Computed values

C4Br4S3 [P-1] by LDA -> calculated bandgap energy 1.31 eV
Y3Ir2AgIn3 [P-62m], at 8 gigapascals by revTPSS -> calculated bandgap energy 0.00 eV
Sr2NiO4 [I4/mmm], non-spin-polarized by v2-sregTM -> calculated bandgap energy 0.00 eV
In4NAs3 [P3m1], uniaxially strained by +3% along [0001] by HSE06 -> calculated bandgap energy 0.00 eV
CrC [Cmcm] by PBEsol+DMFT -> calculated bandgap energy 0.00 eV
Al7InAs8 [P-3m1] by LDA -> calculated bandgap energy 0.00 eV
TeBr [C2/m], [010], [100] shear strain component = +1.12% by HSE06@PBE -> calculated bandgap energy 1.40 eV
UBi2 [Pnma] by v2-sregTM -> calculated bandgap energy 0.00 eV; vs experiment: UBi2 (P4/nmm): band gap 0 eV (a metal, no gap)
C4H12Ag2N4O8Pt [P21/c], at 1 GPa by DD-RSH-CAM -> calculated bandgap energy 5.01 eV
Zr2Ag [Cmmm], using the Ti2Ag cell parameters by PBEsol -> calculated bandgap energy 0.00 eV
VRuCoNi [Pmmm], using the VRuCoPt cell parameters by r2SCAN (remark: doubtful) -> calculated bandgap energy 0.00 eV
Y6NiGe2 [P-62m], +2% biaxial strain in the (10-10) plane, other dimensions held by HSE06 -> calculated bandgap energy 0.00 eV
CS2 [P42/mnm], at 1 gigapascals by r²SCAN+D3(BJ) -> calculated bandgap energy 2.79 eV
CuTl5 [P4/mmm] by BEEF-vdW -> calculated bandgap energy 0.00 eV
Y2CoIn8 [P4/mmm] by rVV10 -> calculated bandgap energy 0.00 eV; vs experiment: band gap 0 eV (a metal, no gap)
rhombohedral Bi2Te3, uniaxially strained by +2.4% along [0001] by rVV10 -> calculated bandgap energy 0.34 eV; vs experiment: unstrained Bi2Te3 (R-3m): band gap 0.15 eV (0 K)
TaCoNi2 [P4/mmm] by BLYP -> calculated bandgap energy 0.00 eV
WO2F2 [Cmcm] by HLE17 -> calculated bandgap energy 2.69 eV
Cs2Ag3I2Br3 [C2/m] by DD-RSH-CAM -> calculated bandgap energy 4.79 eV
Nb7Mn [I4/mmm] by LDA (VWN) -> calculated bandgap energy 0.00 eV
RuN3O3Cl [P63mc] by HSE06+D3 -> calculated bandgap energy 2.25 eV
Bi2Sb2Se3Te3 [P2/m] by r²SCAN50 -> calculated bandgap energy 1.77 eV
Ba2MnTeO6 [Fm-3m] by r2SCAN -> calculated bandgap energy 0.71 eV
La2Pd2Cd [P4/mbm] by PBEsol -> calculated bandgap energy 0.00 eV
Pb2CdHgSe4 [I-42m] by HSE06 -> calculated bandgap energy 1.02 eV
NaBaHgSb [F-43m] by DD-RSH-CAM -> calculated bandgap energy 1.18 eV
Ca2TiSnPN3 [Pm], (001)-plane biaxial strain: +2.4%, cell clamped out of plane by PBEsol (remark: doubtful: the gap is so narrow that the bands may be crossed or inverted) -> calculated bandgap energy 0.10 eV
Co2LiSi [Fm-3m], using the Co2FeSi cell parameters by vdW-DF -> calculated bandgap energy 0.00 eV
Au5In [P-62m] by r2SCAN -> calculated bandgap energy 0.00 eV
In3GaAl2Sb6 [C222] by HSE06 -> calculated bandgap energy 0.83 eV
scheelite-type BaMoO4, uniaxially strained by -1.5% along [100] by EV93 -> calculated bandgap energy 4.32 eV; vs experiment: unstrained BaMoO4 (I41/a): band gap 4.43 eV (Urbach fit of absorption edge)
Ta5V4Co [P4/mmm] by OFR2 -> calculated bandgap energy 0.00 eV